At the GGA-PBEsol level, NaSr2AcTe2Se2 in P2/m shows a Voigt–Reuss–Hill shear modulus of 22.53 GPa, an E$_{VRH}$ of 56.65 GPa, a maximum phonon frequency at Γ (simulation cell) of 176.2 cm^-1, an excess enthalpy over a mechanical mixture of P2/m NaSr$_2$AcTe$_4$ and P2/m NaSr$_2$AcSe$_4$ of 9.509 meV per atom, a VRH Poisson's ratio of 0.257 and a longitudinal wave velocity of the polycrystalline aggregate of 3.592 km s⁻¹. According to r²SCAN, ZnO in F-43m has an average volume per atom of 11.9 Å³ per atom. Experimentally, ZnO (P63mc) has a volume of 11.90 Å³/atom (298 K, diffraction). According to r²SCAN, NiCu$_3$Al$_4$ in P4/mmm, no. 123 has a lowest zone-centre optic mode frequency (negative when imaginary) of 103.4 cm^-1. At the r²SCAN-L level, MgCuZn$_2$O$_4$ in Pmm2, no. 25 (remark: doubtful) shows a harmonic mean of the directional hole effective masses of 2.887 m_e.